DFT results

- SrCaZr<sub>2</sub>O<sub>6</sub> in I-42m, no. 121, uniaxial strain ε = -2% along [001]: rigid-ion Morse (force field) volume 13.5 Å³ per atom
- ZnS in P3m1, no. 156: PBE volume 20.2 Å³ per atom [measured: ZnS (4-layer polytype, P63mc): volume 19.81 Å³/atom (diffraction)]
- AuPdIn in P6<sub>3</sub>/mmc, no. 194: MACE-MPA-0 (machine-learned potential) volume 18.3 Å³ per atom
- Hf<sub>3</sub>Ge<sub>2</sub> in P4/mbm, no. 127, biaxially strained by -2% in the (110) plane: r²SCAN volume 18.3 Å³ per atom
- PtCu in C2/m, R-3m order: MEAM (force field) volume 13.8 Å³ per atom
- YSc<sub>4</sub>N<sub>5</sub> in C2/m, no. 12, biaxially strained by +2% in the (001) plane: PET-OMat-S (machine-learned potential) volume 12.6 Å³ per atom
- TiTa<sub>5</sub>C<sub>6</sub> in P-3m1, no. 164: r²SCAN volume 11.0 Å³ per atom
- ZrTaVSi<sub>6</sub> in P2, no. 3: PET-OMAD-S (machine-learned potential) volume 14.3 Å³ per atom